Task: estimate the OFR2 result for HfTa$_3$Ga$_4$Sb$_4$ (I4mm).
Answer: formation energy -0.22 eV per atom

Q: What does SevenNet-l3i5 (machine-learned potential) give for Rb$_3$TeO$_3$F$_3$ (R3)?
A: The elastic constant C44 is 15.77 GPa, the Poisson's ratio (Hill average) is 0.328, the longitudinal speed of sound in a polycrystal is 3.348 km/s, the transverse speed of sound in a polycrystal is 1.696 km/s and the elastic Debye temperature is 208.4 K.

When unstrained C (graphite, rhombohedral, R-3m) is measured, a = 2.46, c = 10.06 Å. When unstrained C (lonsdaleite, P63/mmc) is measured, the density is 3.51 g/cm³.
Task: estimate the r2SCAN+rVV10 result for 3R graphite (carbon) (uniaxially strained by -2% along [11-20]).
Answer: lattice constant c 10.01 Å, density 2.329 g/cm³, mean distance to the nearest neighbour 1.400 Å, shortest distance from C to its first shell of neighbours 1.400 Å, longest distance from C to its first shell of neighbours 1.417 Å and mean transverse strain 0.080 %

Task: estimate the GGA-PBEsol result for Cu$_2$MgGeTe$_4$ (I-4).
Answer: volume 27.9 Å³ per atom

When NbSe2 (2H, P63/mmc) is measured, the band gap is 0 eV (a metal, no gap).
Task: estimate the HSEsol result for NbSe2 (R-3m).
Answer: computed band gap 0.00 eV

Q: What does DFT-LDA give for AgCu$_2$Sn (I-4m2) (keeping the AgCu$_2$Al lattice)?
A: The density of states within about 0.2 eV of the Fermi level is 0.226 states/eV per atom and the mean Fermi velocity is 10.97 10⁵ m/s.

Experiment gives InTaO4 (P2/c) a = 4.829, b = 5.779, c = 5.159 Å (powder XRD, on the paper's own axes).
Task: estimate the HSE result for wolframite indium orthotantalate (-0.5% (001) biaxial strain).
Answer: lattice constant a 4.813 Å, lattice constant b 5.769 Å, lattice constant c 5.186 Å, density 8.299 g/cm³, mean distance to the nearest neighbour 1.958 Å and shortest distance from In to its first shell of neighbours 2.124 Å

Q: What does DFT-LDA give for Zr2TaNbGe2 (Immm) (+3% biaxial strain in the (001) plane)?
A: The volume is 18.6 Å³ per atom.

Q: What does HSE give for ordered PbS$_{0.4}$Se$_{0.6}$ (I4/mmm) (+3% (001) biaxial strain)?
A: The strain normal to the (001) plane is -0.683 %.

Q: What does r²SCAN give for Ca$_2$NiPtGa (Imm2) (at a pressure of 3 GPa)?
A: The volume is 19.4 Å³ per atom.

Q: What does SevenNet-0 (machine-learned potential) give for VNbMoP3 (R3) (+1.6% biaxial strain in the (0001) plane) (remark: without LO-TO splitting)?
A: The highest zone-center phonon is 324 cm⁻¹.

Task: estimate the r²SCAN result for ordered MgSe$_{0.5}$Te$_{0.5}$ (R3m) (-3.6% (0001) biaxial strain).
Answer: energy relative to the unstrained cell 20.15 meV/atom and mean in-plane stress, positive in tension -3.104 GPa